Simulation summary

Compound & Symmetry & System & observed & Functional & Remark & Result \\
\hline
Sr2LaMn2O7 & I4mm & neutral O vacancy (site 4 of 5), 48-atom cell & - & DFT-r2SCAN & - & density of states within about 0.4 eV of the Fermi energy 0.100 states/eV per atom; electron spin polarization in an energy window around E$_{F}$ 99.47 %; total magnetic moment per cell 30 μB; largest local spin magnetic moment μ$_{spin}$ 3.315 μB \\
Nb1 Si8 W3 & P4/mmm & neutral vacant W site (Va$_{\mathrm{W}}$) (site 2 of 2), supercell of 48 atoms & - & DFT-HSE06 & - & density of states within about 0.4 eV of the Fermi energy 0.177 states/eV per atom \\
Ga3 La2 Pt4 Si1 & C222 & substitutional Ge on the Ga site (Ge$_{\mathrm{Ga}}$) (5-fold site), sublattice concentration 1/9 & - & optPBE-vdW & - & density of states within about 0.4 eV of the Fermi energy 0.539 states/eV per atom \\
La5AgPb3 & P63/mcm & Ca substituting for La (14-fold site), 1 in 20 & - & DFT-PBEsol & - & density of states within about 0.4 eV of the Fermi energy 0.974 states/eV per atom \\
Co1 Ir1 Pt1 & I4mm & substitutional Mn on the Ir site (Mn$_{\mathrm{Ir}}$), sublattice concentration 1/18 & - & r2SCAN+rVV10 & - & density of states within about 0.4 eV of the Fermi energy 0.977 states/eV per atom; electron spin polarization in an energy window around E$_{F}$ 1.45 %; largest local spin magnetic moment μ$_{spin}$ 3.790 μB \\
Au1 Ba2 Sb1 & P4/mmm & - & - & r2SCAN-L & - & density of states within about 0.4 eV of the Fermi energy 0.354 states/eV per atom \\
Ge2 Nb2 Si4 W1 & C2 & - & - & DFT-r2SCAN & - & density of states within about 0.4 eV of the Fermi energy 0.296 states/eV per atom; VRH shear modulus G 147.0 GPa; Hill Young's modulus E$_{H}$ 349.4 GPa; mixing energy relative to Nb$_{2}$WSi$_{6}$ and Nb$_{2}$WGe$_{6}$ in the C222 structure 20.36 meV atom⁻¹; polycrystalline Poisson's ratio ν (Hill average) 0.189; v$_{L}$ (polycrystal) 6.966 km s⁻¹ \\
MgSn5 & P-62m & neutral Sn vacancy (next to 2 Mg and 10 Sn), 36-atom cell & - & DFT-HSE06 & doubtful & density of states within about 0.4 eV of the Fermi energy 0.444 states/eV per atom \\
Pd2P & P31m & - & - & DFT-PBEsol & - & density of states within about 0.4 eV of the Fermi energy 0.520 states/eV per atom \\
N3 W2 & Cm & substitutional Mo on the W site (Mo$_{\mathrm{W}}$) (site 1 of 3), sublattice concentration 1/12 & - & DFT-PBEsol & doubtful: the average over energy may be far from the value at the Fermi level itself, and can even change the other way & density of states within about 0.4 eV of the Fermi energy 0.098 states/eV per atom \\
TaW & P4/nmm & Pb substituting for Ta, 1 in 16 & - & r2SCAN+SOC & - & density of states within about 0.4 eV of the Fermi energy 0.680 states/eV per atom \\
Mg1 Pd9 Ta2 & P4/mmm & neutral vacant Ta site (Va$_{\mathrm{Ta}}$), supercell of 24 atoms & - & r2SCAN+D3(BJ) & - & density of states within about 0.4 eV of the Fermi energy 0.610 states/eV per atom \\
CuAu-type NiPt & - & - & Ni0.5Pt0.5 (alloy, Fm-3m): ordered moment = 0.28 μB (for Ni, magnetic diffuse neutron scattering) & DFT-HSE06 & - & density of states within about 0.4 eV of the Fermi energy 0.349 states/eV per atom; electron spin polarization in an energy window around E$_{F}$ -36.91 %; largest local spin magnetic moment μ$_{spin}$ 1.325 μB \\
Hf3 In1 Zr3 & P6$_{3}$/m & substitutional Ge on the In site (Ge$_{\mathrm{In}}$), sublattice concentration 1/4 & - & rev-vdW-DF2 & - & density of states within about 0.4 eV of the Fermi energy 0.992 states/eV per atom \\
P1 Pt3 Sr4 & Pmm2 & substitutional Hf on the Sr site (Hf$_{\mathrm{Sr}}$) (next to 4 P and 3 Pt), sublattice concentration 1/16 & - & DFT-PBEsol & - & density of states within about 0.4 eV of the Fermi energy 0.401 states/eV per atom \\
Cu3 Ga4 In1 Y2 & P$\bar{4}$m2 & - & - & DFT-PBEsol & - & density of states within about 0.4 eV of the Fermi energy 0.366 states/eV per atom \\
C2 N2 Nb3 Ti1 & R3m & - & - & DFT (LDA) & - & density of states within about 0.4 eV of the Fermi energy 0.333 states/eV per atom \\
As1 Mo1 Ni1 & P$\bar{6}$2m & substitutional Ge on the As site (Ge$_{\mathrm{As}}$) (3-fold site), sublattice concentration 1/9 & - & DFT-PBEsol & - & density of states within about 0.4 eV of the Fermi energy 0.706 states/eV per atom \\
Al3 Ba1 Mg9 & P$\bar{1}$ & neutral vacant Al site (Va$_{\mathrm{Al}}$) (next to 10 Mg), supercell of 26 atoms & - & DFT-PBEsol & - & density of states within about 0.4 eV of the Fermi energy 0.415 states/eV per atom \\
InB4Sb5 & Cm & - & - & DFT (LDA) & - & density of states within about 0.4 eV of the Fermi energy 0.138 states/eV per atom \\
Al1 Cu1 Ga4 O8 & F$\bar{4}$3m & - & - & MS-B86bl & - & density of states within about 0.4 eV of the Fermi energy 0.489 states/eV per atom \\
C4 Hf4 Zr1 & I4/m & substitutional P on the C site (P$_{\mathrm{C}}$), sublattice concentration 1/16 & - & MS-PBEl & - & density of states within about 0.4 eV of the Fermi energy 0.285 states/eV per atom \\
Ag3 Ba2 Ge1 In3 Li1 & P$\bar{4}$m2 & - & - & DFT-PBEsol & - & density of states within about 0.4 eV of the Fermi energy 0.628 states/eV per atom \\
Co1 Hf1 Zr2 & Cmc2$_{1}$ & - & - & DFT-HSE06 & - & density of states within about 0.4 eV of the Fermi energy 0.923 states/eV per atom; mixing energy relative to Zr$_{3}$Co and Hf$_{3}$Co in the Cmcm structure 5.680 meV atom⁻¹ \\